Calculated properties

## Sn2CdO3 (Pmn21)
r2SCAN+D3(BJ) results
calculated VBM–CBM gap: 1.07 eV

## Fe5Ni4Si3 (C2/m)
hybrid DFT (HSE06) results
net magnetic moment μ: 1.24 μ_B/atom

## chalcopyrite ZnSiP₂, +1.6% (001) biaxial strain
DFT-PBEsol results
hole conductivity effective mass (directional harmonic mean): 0.260 mₑ
ΔE vs. the undeformed cell: 3.970 meV/atom
⟨σ∥⟩ (tension positive): 2.141 GPa
experimental value: unstrained ZnSiP2 (I-42d): hole mass 0.4 m_e

## LaNi3PtAl6 (Amm2)
hybrid DFT (HSE06) results
mean atomic volume: 15.5 Å^3/atom

## HfZr₂Co₉ (#166), +2% (0001) biaxial strain
hybrid DFT (HSE06) results
calculated VBM–CBM gap: 0.00 eV

## Ag4SeO5 (I4/m), on the lattice of Ag4TeO5
hybrid DFT (HSE06) results
calculated VBM–CBM gap: 0.64 eV

## gamma-Li₃PO₄
PET-OMAD-S (machine-learned potential) results
remark: without LO-TO splitting
highest phonon wavenumber at q = 0 (without LO–TO splitting): 1113 cm-1
experimental value: highest zone-centre phonon 1153 cm⁻¹ (powder, infrared absorption)

## Sr₄MgO₅ (#139)
DFT-PBEsol results
formation enthalpy: -2.69 eV atom⁻¹